Calculations on Ta5NbSi4 (space group P4/m) with rSCAN yield a theoretical energy band gap of 0.00 eV.
With vdW-DF2, we obtain for NiGaSi2O6 (space group No. 146) a theoretical energy band gap of 0.00 eV.
Calculations on a (110)-oriented slab of MgC2 (t ≈ 14 Å, outermost C atoms replaced with Si) with HSEsol yield a theoretical energy band gap of 2.36 eV.
Calculations on a (001)-oriented slab of Rh (around 9 Å in thickness) with DFT (LDA) yield a theoretical energy band gap of 0.00 eV.
Calculations on the Sn2Si5C(010) surface (space group No. 8) (3.9 Å slab) with DFT-r2SCAN yield a theoretical energy band gap of 0.53 eV.
With HISS, we obtain for the AuSn4Sb(001) surface (space group No. 15) (5.9 Å slab) a theoretical energy band gap of 0.00 eV.
With vdW-DF2, we obtain for Ta2MoWSe8 (space group No. 6) a theoretical energy band gap of 0.00 eV.
With DFT-HSE06, we obtain for the GdAl2Si2(11-20) surface (space group No. 164) (6.3 Å slab) a theoretical energy band gap of 0.00 eV.
Calculations on the (100) surface of FePd2Cu (space group I4/mmm) (5.8 Å film) with HISS yield a theoretical energy band gap of 0.00 eV.
Calculations on SnSSe (space group No. 15) with r2SCAN+rVV10 yield a theoretical energy band gap of 1.36 eV. Measurements on SnSSe (alloy, P-3m1) find a band gap of 1.59 eV (nanostructure, diffuse reflectance).
Calculations on WMo2S3Te3 (space group No. 8) with HISS yield a theoretical energy band gap of 1.04 eV.
With HISS, we obtain for the (100) surface of Sc5As4S (space group I4/m) (8.5 Å film) a theoretical energy band gap of 0.00 eV.